Calculated properties

Within r2SCAN, Co₃Tm₂Si (P6₃/mmc) is found to have a cell volume per atom of 15.1 Å³ per atom.
BiAl₂P (I4̄2d) was studied in HSE06, where its cell volume per atom equals 25.4 Å³ per atom.
AuLi₂Ge (F4̄3m) was studied in r2SCAN, where its cell volume per atom equals 14.7 Å³ per atom. When AuLi2Ge (F-43m) is measured, the volume is 14.68 Å³/atom (diffraction).
Within r2SCAN+rVV10, Ti₃Hf₂Ge₄ (P2₁/c) is found to have a cell volume per atom of 16.6 Å³ per atom.
Within r2SCAN, VCuO₂ (R3̄m) is found to have a cell volume per atom of 10.9 Å³ per atom.
Nb₄GaIn₃Bi₈O₂₈ (P2/m) was studied in HSE06, where its cell volume per atom equals 13.6 Å³ per atom.
Within r2SCAN, CuCaSeF (P4/nmm) is found to have a cell volume per atom of 16.3 Å³ per atom.
SnSe2 (P21/c) was studied in rev-vdW-DF2, where its cell volume per atom equals 30.3 Å³ per atom. Experimentally, SnSe2 (P-3m1) has a volume of 25.64 Å³/atom (diffraction).